DFT (r2SCAN) predicts that Co2AlF9 [C2] has a calculated Eg sampled on the k-grid (possibly larger than the full-zone gap, set to 0 when less than 0.1 eV) of 1.03 eV.
DFT-PBE predicts that Cu2Ga3Al3 [P-4m2] (at 20 GPa) has a DOS within ~0.2 eV of EF of 0.298 states/eV per atom.
DFT (r2SCAN) predicts that PdCrO2 [C2/m] has a largest on-site spin moment of 2.790 Bohr magnetons. Experimentally, PdCrO2 (delafossite, R-3m) has an ordered moment of 2.2 μB (single crystal, for Cr, 2 K, single-crystal neutron diffraction).
DFT-PBEsol gives Ag11CuSn4 [Fmm2] (remark: doubtful: it includes the strain energy of another functional's geometry) a formation energy of -0.02 eV/atom.
hybrid DFT (HSE06) gives Sr2TiSnO6 [Pmm2] (on the lattice of Ba2TiSnO6) a calculated energy gap of 3.79 eV.
DFT (r2SCAN) gives RuCo3Si4 [R3] a DOS within ~0.2 eV of EF of 0.377 states/eV per atom, a near-EF spin polarization of -60.82 % and a largest on-site spin moment of 0.433 Bohr magnetons.
WC predicts that CdMnTe2 [Pmn21] (remark: not the ground state) has a largest on-site spin moment of 4.329 Bohr magnetons.
DFT-PBEsol predicts that Fe3Sn [P63/mmc] has a magnetic moment of 1.64 μB/atom. In experiments on Fe3Sn (P63/mmc), the net moment is 1.7 μB/atom (at 2 K, by SQUID magnetometry, on a single crystal).
DFT (r2SCAN) gives a sheet of ScBiSe2Te (remark: doubtful) an ionisation energy of 5.11 eV.
rev-vdW-DF2 predicts that In3GaSe2S2 [R3m] has an electron effective mass of 0.10 m_0.
DFT-PBE predicts that ordered Mg0.5Zn0.5O [P3m1] (+1.6% uniaxial strain along [0001], other dimensions held) has an average nearest-neighbour interatomic distance of 2.006 Å, a minimum distance from Mg to its nearest neighbors of 1.994 Å and a longest Mg bond length in the first coordination shell of 2.016 Å.
DFT-PBEsol gives BaSrSnTiO6 [Pmmm] an electron effective mass of 0.40 m_0.
GW (G0W0@PBEsol) gives anatase (titania) (-3% biaxial strain in the (001) plane) a calculated energy gap of 4.11 eV. In the lab, unstrained TiO2 (anatase, I41/amd) shows a band gap of 3.2 eV (bulk value).
PET-OMat-S (machine-learned potential) predicts that ordered AlAs0.5Sb0.5 [R3m] (+1.5% biaxial strain in the (0001) plane) has a lowest optical-branch frequency at the BZ center (negative for an imaginary mode) of 59.46 1/cm.
DFT-PBEsol gives Sr2ZrRuO6 [P4/mmm] (-1.5% uniaxial strain along [001]) a DOS within ~0.2 eV of EF of 0.411 states/eV per atom, a near-EF spin polarization of -2.01 % and an applied uniaxial stress (σ > 0 for tension) of -4.459 GPa.
DFT-PBE gives ordered PbSe0.25S0.75 [Pm-3m] (+2.4% biaxial strain in the (001) plane, other dimensions held) a total energy per atom referenced to zero strain of 12.65 meV per atom and an average in-plane normal stress (+ tensile, − compressive) of 2.847 GPa.